Calculations on CaAlBr6 (space group Fm-3m) with HSE03 yield a DOS within ~0.2 eV of E_F of 0.924 states/eV per atom.
Calculations on Sn5C4O (space group Immm) (+3% biaxial strain in the (001) plane) with HSE06 hybrid DFT yield a DOS within ~0.2 eV of E_F of 0.138 states/eV per atom, an E(ε) − E(0) of 25.19 meV per atom and a mean in-plane normal stress in the tension-positive convention of 9.410 GPa.
Calculations on HgNiPt4 (space group P4/mmm) with MGGAC yield a DOS within ~0.2 eV of E_F of 0.559 states/eV per atom and a maximum local spin moment of 1.068 Bohr magnetons.
Calculations on V5Te4 (space group I4/m) with DFT (PBEsol) yield a DOS within ~0.2 eV of E_F of 0.685 states/eV per atom, a spin polarization ratio near the Fermi energy of -3.15 % and a maximum local spin moment of 0.102 Bohr magnetons.
Calculations on CuNi2S6 (space group C2/m) with DFT-LDA yield a DOS within ~0.2 eV of E_F of 0.533 states/eV per atom.
With r2SCAN meta-GGA, we obtain for Ga2Ag2Ca2Ba (space group R-3m) a DOS within ~0.2 eV of E_F of 0.751 states/eV per atom.
Calculations on HfVSe3Te (space group Pm) with rev-vdW-DF2 yield a DOS within ~0.2 eV of E_F of 0.525 states/eV per atom and a maximum local spin moment of 1.298 Bohr magnetons.
With r2SCAN meta-GGA, we obtain for ZnGe3C2 (space group P3m1) (remark: doubtful) a DOS within ~0.2 eV of E_F of 0.339 states/eV per atom.
With DFT-LDA, we obtain for GaAl2Pt3Zr3 (space group Amm2) a DOS within ~0.2 eV of E_F of 0.334 states/eV per atom.
With OFR2, we obtain for RhLa2CaO6 (space group R-3) (-0.75% biaxial strain in the (0001) plane) (remark: doubtful: the average over energy may be far from the value at the Fermi level itself, and can even change the other way) a DOS within ~0.2 eV of E_F of 0.522 states/eV per atom.
With r2SCAN meta-GGA, we obtain for LaLi3Al2 (space group P6/mmm) (+1% uniaxial strain along [11-20], other dimensions held) (remark: doubtful: the cells may differ in a second way, such as a distortion that only some of them made, so their differences needn't come from the stated change) a DOS within ~0.2 eV of E_F of 0.658 states/eV per atom.
With DFT (PBEsol), we obtain for BaSrIr2O6 (space group P3m1) a DOS within ~0.2 eV of E_F of 0.513 states/eV per atom.
With WC, we obtain for MoIn (space group P4/nmm) a DOS within ~0.2 eV of E_F of 0.501 states/eV per atom.
With r2SCAN meta-GGA, we obtain for MoMnSc2O6 (space group R3) a DOS within ~0.2 eV of E_F of 0.366 states/eV per atom, a spin polarization ratio near the Fermi energy of 100 % and a maximum local spin moment of 4.366 Bohr magnetons.
Calculations on Y2Co5P2 (space group P4/mmm) (+3% biaxial strain in the (001) plane) with optB86b-vdW yield a DOS within ~0.2 eV of E_F of 0.719 states/eV per atom, a spin polarization ratio near the Fermi energy of -29.60 % and a maximum local spin moment of 0.413 Bohr magnetons.
Calculations on InNb3 (space group Pm-3n) (-1% biaxial strain in the (001) plane) with r2SCAN meta-GGA yield a DOS within ~0.2 eV of E_F of 1.435 states/eV per atom, an E(ε) − E(0) of 2.995 meV per atom and a mean in-plane normal stress in the tension-positive convention of -2.466 GPa.
Calculations on β-cobalt (-3% uniaxial strain along [001]) with DFT-LDA yield a DOS within ~0.2 eV of E_F of 1.352 states/eV per atom, an avg. Fermi velocity v_F of 3.299 10⁵ m/s, a spin polarization ratio near the Fermi energy of -43.60 %, a maximum local spin moment of 1.473 Bohr magnetons, an E(ε) − E(0) of 6.264 meV per atom and a σ (uniaxial, tension positive) of -5.962 GPa. Experiment gives Co (cubic close-packed (fcc), nanocrystalline, Fm-3m) an ordered moment of 1.8 μB (film, 21.6 nm, for Co, 300 K, SQUID magnetometry).
Calculations on GaInNi4Ti2 (space group P4/mmm) with MS1 yield a DOS within ~0.2 eV of E_F of 0.952 states/eV per atom.
With DFT (PBEsol), we obtain for Ni6BBi2 (space group Fm-3m) (-0.5% uniaxial strain along [110]) a DOS within ~0.2 eV of E_F of 0.888 states/eV per atom, an E(ε) − E(0) of 0.039 meV per atom and a σ (uniaxial, tension positive) of -0.248 GPa.
Calculations on GaIrSrO6 (space group P312) with OFR2 (remark: doubtful: the average over energy may be far from the value at the Fermi level itself, and can even change the other way) yield a DOS within ~0.2 eV of E_F of 0.699 states/eV per atom.
Calculations on RhCu2I6 (space group R-3) with optB88-vdW+U yield a DOS within ~0.2 eV of E_F of 1.052 states/eV per atom.
With BLYP, we obtain for Hf2ZrTiSi4 (space group Pm) (-1.5% uniaxial strain along [100]) a DOS within ~0.2 eV of E_F of 0.262 states/eV per atom.
Calculations on Ti4InN2S (space group P-6m2) (+2.4% biaxial strain in the (11-20) plane, other dimensions held) with HSE06 hybrid DFT (remark: doubtful: the k-mesh, or the interpolation on it, may be too coarse) yield a DOS within ~0.2 eV of E_F of 0.382 states/eV per atom.
Calculations on Fe5Ge (space group P-3m1) (+1% biaxial strain in the (11-20) plane, other dimensions held) with r2SCAN meta-GGA yield a DOS within ~0.2 eV of E_F of 0.628 states/eV per atom, a spin polarization ratio near the Fermi energy of -44.30 % and a maximum local spin moment of 2.638 Bohr magnetons.
With rev-vdW-DF2, we obtain for SnCu2Pd2 (space group C2/m) (+3% biaxial strain in the (001) plane, other dimensions held) a DOS within ~0.2 eV of E_F of 0.413 states/eV per atom.
With DFT-LDA, we obtain for CuNi4La2Si3 (space group P-4m2) (-1% biaxial strain in the (110) plane) a DOS within ~0.2 eV of E_F of 0.693 states/eV per atom.
With r2SCAN meta-GGA, we obtain for Al4CuRu (space group C2/m) a DOS within ~0.2 eV of E_F of 0.205 states/eV per atom.
Calculations on Ag7Cd (space group Fmmm) (on the lattice of Ag7In) with rMS-RPBEl yield a DOS within ~0.2 eV of E_F of 0.262 states/eV per atom.
With r2SCAN meta-GGA, we obtain for Sc4AsSb2Bi (space group P2/m) (at 0.5 GPa) a DOS within ~0.2 eV of E_F of 0.142 states/eV per atom.
Calculations on CoPd6Fe (space group P4/mmm) with OFR2 yield a DOS within ~0.2 eV of E_F of 1.051 states/eV per atom, a spin polarization ratio near the Fermi energy of -53.54 % and a maximum local spin moment of 3.285 Bohr magnetons.
With AM05, we obtain for Zn2Ni4Y3 (space group C2/m) (on the lattice of Sc3Ni4Zn2) a DOS within ~0.2 eV of E_F of 0.489 states/eV per atom.
With optB88-vdW, we obtain for Al3Cu3Ru4 (space group Cm) (+1.6% biaxial strain in the (001) plane) a DOS within ~0.2 eV of E_F of 0.879 states/eV per atom.